Calculated properties

We ran TPSS on the (100) surface of HfTiO4 (space group Pmn21) (3.9 Å film) and found that its computed smallest direct gap is 4.452 eV.
We ran PBEsol on monoclinic DyTaO4 (dysprosium tantalate) (space group No. 13) (remark: not the ground state) and found that its volume is 12 Å³/atom. As measured, it has a volume of 12.36 Å³/atom (diffraction).
When the monoclinic PdNiGe2 (010) surface (space group No. 11) (thickness t = 7.0 Å) is calculated with MACE-MPA-0 (machine-learned potential), the surface energy is 1.1 J/m2.
We ran PBEsol on neutral Va_Ta in trigonal TaWC (space group No. 156) (27 atoms/cell) and found that its mean outward shift of the defect site's first shell of neighbours is 0.010 Å and its largest shift of a host atom is 0.063 Å.
We ran PBE on the rhombohedral AuAg (11-20) surface (space group No. 166) (thickness t = 8.8 Å) and found that its work function is 4.5 eV.
We ran PBEsol on trigonal MnSiSb2 (space group No. 156) and found that its net magnetic moment is 0.9 μB/atom.
When monoclinic In2Al2GaAs4Sb (space group No. 8) is calculated with r2SCAN, the volume is 26 Å³/atom.
We ran LDA on the (0001) surface of hcp Sc (space group P63/mmc) (20.3 Å film) and found that its work function is 3.7 eV. Measurements on Sc (P63/mmc) find a work function of 3.5 eV.
We ran rev-vdW-DF2 on the trigonal GeMg2Se3 (11-20) surface (space group No. 164) (thickness t = 7.9 Å) and found that its computed smallest direct gap is 1.206 eV.
We ran PBEsol on Cd substituting for Au (site 3 of 3) in Cu4InAu3Sn4 (space group P4mm) (1 in 6) (remark: doubtful: it includes the strain energy of another functional's geometry) and found that its substitution energy is 0.4 eV.
When a (100) film of VO2 (about 9 Å thick, with Se for the outermost O) is calculated with PBE, the work function is 5.2 eV.
When C substituting for N (next to 1 Nb and 1 Ta) in Ta3NbN4O4 (space group Cm) (12.5% C) is calculated with r2SCAN, the net spin moment of the cell is 1 μB and the largest spin moment on one atom is 0.306 μB.